r²SCAN run on Li4(O2)F3 (P-6m2) (remark: the magnetic order is undecided) finished: maximum magnetic moment on an individual atom = 0.34 μB, μ0M = 0.16 T, magnitude of the spin polarisation of the Fermi-level density of states = 100 %, energy change from FM to the most stable non-FM ordering = 0.0 meV per magnetic atom
r2SCAN+D4 run on SbBr3 (P63/mmc) finished: mean atomic volume = 38.6 Å3/atom [measured: SbBr3 (P212121): volume 34.39 Å³/atom (diffraction)]
HSE06 run on CsSbCl6 (#15) finished: computed smallest direct gap = 3.41 eV
r²SCAN run on KBaTiTaO6 (R3m) finished: crystal density = 6.47 g/cc, E_compound − E_competing phases = 12 meV per atom, energy of cohesion = 6.41 eV per atom
r2SCAN+rVV10 run on CsBi5Te8 (C2/m) finished: wavenumber of the lowest optical phonon at the Γ point = 23 1/cm, top of the phonon spectrum at Γ with the LO–TO correction applied = 148 1/cm
r²SCAN run on In3La (#221) finished: crystal density = 7.41 g/cc, energy of cohesion = 3.37 eV per atom, DOS at EF = 0.58 per eV per atom
r²SCAN run on SrHg(SCN)4 (I222) (remark: without LO-TO splitting) finished: maximum zone-center phonon frequency (no LO-TO splitting) = 2157 1/cm
r2SCANh run on VOBr (#59) finished: energy gap at the r²SCANh level = 2.16 eV, difference between the direct and fundamental band gaps (r2SCANh) = 0.08 eV
r²SCAN run on Sn4As3 (R-3m) finished: minimum over directions of the r2SCAN phonon-limited resistivity ρ at 300 K = 20.02 μΩ cm, resistivity anisotropy ρ_max/ρ_min (r2SCAN) = 2.05, phonon contribution to the resistivity at 77 K (Ziman formula, r2SCAN meta-GGA) = 4.63 μΩ cm, r2SCAN phonon-limited TCR at 300 K = 0.349 % per K, Drude transport lifetime τtr at T = 300 K = 8.2 fs, unscreened plasma frequency ωp from the r²SCAN functional = 4.96 eV
r²SCAN run on In2NiSr (#63) finished: average interband ε2 from 800 to 2500 nm = 31.2, spectrally averaged (700–1350 nm) volume-normalised absorption of a small nanosphere in water = 7.4 μm² per μm³, spectrally averaged (400–700 nm) volume-normalised absorption of a small nanosphere in water = 18.3 μm² per μm³
r²SCAN run on HgNaAs (#129) finished: crystal density = 6.91 g/cc, E_compound − E_competing phases = 100 meV per atom, energy of cohesion = 1.72 eV per atom, DOS at EF = 0.08 per eV per atom
r²SCAN run on Ca8Si19O40F12 (#1) finished: ΔHf = -3.28 eV per atom
vdW-DF3-opt2 run on OsLu2I2 (#166) finished: net spin moment = 0.00 μB per atom
anisotropic Eliashberg theory in PBEsol run on Rh2HgBi3 (Fmm2) finished: superconducting critical temperature Tc (anisotropic Migdal–Eliashberg) = 0.5 K
r2SCAN+rVV10 run on YP12I3 (#2) finished: smallest principal effective mass of holes = 0.15 m_e, valence-band DOS effective mass = 1.12 m_e, separation ΔE between the top valence band and the next lower band at the hole band edge = 0.68 eV, minimum splitting between the top two valence bands near the VBM = 0.62 eV, abs(Ev↑ − Ev↓) = 0.00 eV, mean effective mass m* of the heavier charge carrier = 0.41 m_e
r²SCAN run on HfBa3Sb2O9 (#156) finished: mean atomic volume = 15.1 Å3/atom